Simulation summary

| formula | space group | case | theory | remark | result | measured |
|---|---|---|---|---|---|---|
| indium monosulfide | No. 140 | +1.5% uniaxial strain along [001], other dimensions held | DFT (PBE) | - | energy relative to the unstrained cell 1.305 meV/atom; uniaxial stress, positive in tension 1.208 GPa | - |
| NbW2CN2 | No. 156 | - | SevenNet-0 (machine-learned potential) | - | volume 10.8 Å³/atom | - |
| TeO2 | P43212 | +1.6% biaxial strain in the (001) plane, other dimensions held | HSE06@PBE | - | calculated smallest direct gap 3.908 eV | unstrained TeO2 (alpha-TeO2 (paratellurite), P41212): smallest direct gap 3.79 eV (powder, diffuse reflectance spectroscopy) |
| AlIn4GaTe3Se3 | - | sheet, +0.75% biaxial strain in its plane | HSE06@PBE | - | calculated band gap 2.01 eV | - |
| wurtzite aluminum arsenide | No. 186 | - | DFT (PBE) | - | static permittivity 11.5 | AlAs (zincblende, F-43m): static permittivity 10.1 (300 K) |
| zinc-blende gallium antimonide | - | +4.5% biaxial strain in the (001) plane, other dimensions held | PW91 | - | energy relative to the unstrained cell 34.25 meV/atom; mean in-plane stress, positive in tension 3.846 GPa | - |
| GeZrO3 | No. 38 | - | r2SCAN meta-GGA | - | volume 14.2 Å³/atom | - |
| TaWN2 | P-3m1 | - | DFT (PBE) | - | volume 10.5 Å³/atom | - |
| Ge3Si | P-4m2 | +1% uniaxial strain along [001] | GFN1-xTB (tight binding) | without LO-TO splitting | top optical phonon 316 cm-1 | - |
| SiZr2SnO8 | No. 38 | - | MACE-MPA-0 (machine-learned potential) | without LO-TO splitting | top optical phonon 823 cm-1 | - |
| Ga3P2As | P3m1 | - | HSE06@PBE | - | calculated smallest direct gap 2.106 eV | - |
| HfGe4SiN8 | No. 160 | +1.6% biaxial strain in the (10-10) plane | HSE06@PBE | - | calculated band gap 2.84 eV | - |
| Ba3Mg2Zr3Sb10 | No. 38 | - | MS2 | doubtful: it includes the strain energy of another functional's geometry | energy of formation -0.51 eV/atom | - |
| NbW2MoSe8 | No. 44 | at 4.5 GPa | TPSS | doubtful | density of states within about 0.4 eV of the Fermi level 0.267 states/eV per atom | - |
| Li3Ni4NbO8 | No. 12 | spins alternating (110) planes | DFT (PBE) | - | volume 9.3 Å³/atom | - |
| Ni3Cu3Sn2 | Pmm2 | - | SevenNet-0 (machine-learned potential) | - | bulk modulus 141 GPa | - |
| Sc4InN5 | No. 166 | +2% biaxial strain in the (0001) plane | DFT-LDA | - | lattice constant a 3.236 Å; lattice constant c 38.11 Å; density 5.256 g/cm³; mean distance to the nearest neighbour 2.248 Å; shortest distance from N to its first shell of neighbours 2.227 Å; longest distance from N to its first shell of neighbours 2.304 Å | - |
| Ni4GeSi3 | No. 146 | +1% biaxial strain in the (0001) plane | DFT (PBE) | - | lattice constant a 6.499 Å; lattice constant c 7.928 Å; density 6.729 g/cm³; mean distance to the nearest neighbour 2.389 Å; shortest distance from Ni to its first shell of neighbours 2.375 Å; longest distance from Ni to its first shell of neighbours 2.890 Å | - |
| rock-salt strontium telluride | - | +2.4% uniaxial strain along [001] | PBE+D3(BJ) | - | calculated smallest direct gap 2.538 eV | unstrained SrTe (Fm-3m): smallest direct gap 3.6 eV (optical spectroscopy) |
| Ti2SnO6 | No. 5 | +2% biaxial strain in the (001) plane, other dimensions held | r2SCAN meta-GGA | doubtful | hole mass (harmonic mean over directions) 4.554 m_e | - |
| GeSiO4 | No. 3 | - | MS2 | doubtful: it includes the strain energy of another functional's geometry | energy of formation -2.27 eV/atom | - |
| rock-salt sodium iodide | - | +1.6% biaxial strain in the (110) plane | DFT (PBEsol) | without LO-TO splitting | top optical phonon 119 cm-1 | NaI (Fm-3m): highest zone-centre phonon 115 cm⁻¹ (film, far-infrared transmission) |
| dicobalt silicide | No. 225 | - | DFT (PBE) | - | net moment 0.16 μB/atom | - |
| InGaN2 | P3m1 | -1.5% biaxial strain in the (11-20) plane | PBE0 | - | calculated smallest direct gap 1.902 eV | In0.5Ga0.5N (alloy, wurtzite, P63mc): band gap 1.75 eV (film, 295 K, optical absorption) |
| gallium phosphate | No. 82 | - | DFT (PBEsol) | - | mean electron mass 0.61 m_e | - |
| Sc2CaHfO6 | No. 148 | at 3 GPa | rSCAN | - | hole mass (harmonic mean over directions) 3.057 m_e | - |
| CuAlSi2N4 | No. 82 | - | DFT (PBE) | - | mean electron mass 0.41 m_e | - |
| HfZr3O8 | Amm2 | - | TPSS | - | calculated band gap 4.26 eV | - |
| wurtzite aluminum nitride | - | +1% biaxial strain in the (10-10) plane, other dimensions held | revPBE+D3(BJ) | - | hole mass (harmonic mean over directions) 0.673 m_e; energy relative to the unstrained cell 3.042 meV/atom; mean in-plane stress, positive in tension 4.633 GPa | - |
| Al4PSb2As | No. 25 | - | r2SCAN meta-GGA | without LO-TO splitting | top optical phonon 389 cm-1 | - |
| ScCu2PS2 | No. 139 | -3% uniaxial strain along [100] | DFT (PBEsol) | - | calculated band gap 0.00 eV | - |
| CaF2-type cobalt disilicide | - | - | r2SCAN meta-GGA | - | volume 12.5 Å³/atom | volume 12.87 Å³/atom (diffraction) |